Calculated properties

At the PET-OMat-S (machine-learned potential) level, R8 Ge ((11-20) plane strained biaxially by -0.75%) shows an atomic volume of 21 Å3/atom. Experiment gives unstrained Ge (Fd-3m) a volume of 22.64 Å³/atom (298 K, diffraction).
According to DFT (PBEsol), rock salt GeSe has an atomic volume of 21 Å3/atom. As measured, GeSe (Pnma) has a volume of 22.57 Å³/atom (diffraction).